Formula	Space group	System	lab value	Theory	Remark	Result
rhombohedral Mg$_{3}$Hg$_{2}$O$_{5}$	R$\bar{3}$m, rhombohedral	-	-	PBEsol	-	min. optical phonon freq. at Γ (imag. as negative) -78.66 cm^-1
Sr2CdSb2	Cmc21	-0.5% uniaxial strain along [001]	-	HSE06	-	calculated bandgap energy 1.24 eV
SrCdOTe	Cmc21	-	-	MACE-MPA-0+D3(BJ) (machine-learned potential)	-	formation energy per atom -1.59 eV/atom
monoclinic HgGa$_{2}$S$_{2}$Se$_{2}$	C2, monoclinic	-	-	GW (G0W0 from r2SCAN)	-	calculated direct gap E$_{g}$,dir 2.383 eV
rhombohedral Cu$_{3}$Se$_{2}$	R32, rhombohedral	-	-	PBEsol	-	ab-plane ρ × λ 19.31 10⁻¹⁶ Ω m²; out-of-plane (c-axis) ρλ product 9.297 10⁻¹⁶ Ω m²; VRH Poisson's ratio 0.377; speed of sound (longitudinal, polycrystalline) 4.027 km s⁻¹; transverse sound velocity v$_{t}$ of the polycrystalline aggregate 1.791 km s⁻¹; elastic Debye temperature θ$_{D}$ 237.9 K
trigonal InGeCrF$_{6}$	P3, trigonal	-	-	rVV10	-	formation energy per atom -2.36 eV/atom
Mg5Se3Te2	Imm2	-	-	PBEsol+D3(BJ)	doubtful: it includes the strain energy of another functional's geometry	formation energy per atom -0.99 eV/atom
ZrTe	P-6m2	-	volume 23.68 Å³/atom (diffraction)	HSE06	-	average volume per atom 23.7 Å^3/atom
ZrPtGe	P-62m	-	-	MACE-MPA-0 (machine-learned potential)	-	bulk modulus K 158 GPa
D019 Mn$_{3}$Ge	-	-	ordered moment 2 μB (hexagonal, for Mn, neutron diffraction)	HISS	-	average DOS within approximately ±0.2 eV of the Fermi level 0.429 states/eV per atom; spin polarization near the Fermi level -57.55 %; largest on-site spin moment 4.433 μ_B
trigonal Pb$_{2}$GeSi$_{9}$	P3m1, trigonal	-	-	r2SCAN	-	min. optical phonon freq. at Γ (imag. as negative) 29.22 cm^-1
Pb2SnSTe2	P3m1	at 6 GPa	-	PBEsol	-	average volume per atom 27.1 Å^3/atom
rock-salt zirconium(IV) carbide	-	-	volume 12.98 Å³/atom (298 K, diffraction)	PBEsol	-	average volume per atom 12.7 Å^3/atom
rhombohedral SrCaBiSbO$_{6}$	R3, rhombohedral	-	-	SevenNet-0 (machine-learned potential)	-	Hill shear modulus 50.72 GPa; Hill Young's modulus E$_{H}$ 133.0 GPa; second-order elastic constant C$_{11}$ 200.6 GPa; second-order elastic constant C$_{12}$ 92.12 GPa; second-order elastic constant C$_{13}$ 80.09 GPa; second-order elastic constant C$_{33}$ 158.1 GPa
Ti2NiAg	P4/mmm	-	-	r2SCAN	-	average volume per atom 15.0 Å^3/atom
hexagonal LaPtGe	P6$_{3}$/mmc, hexagonal	-	-	PBEsol	-	formation energy per atom -1.06 eV/atom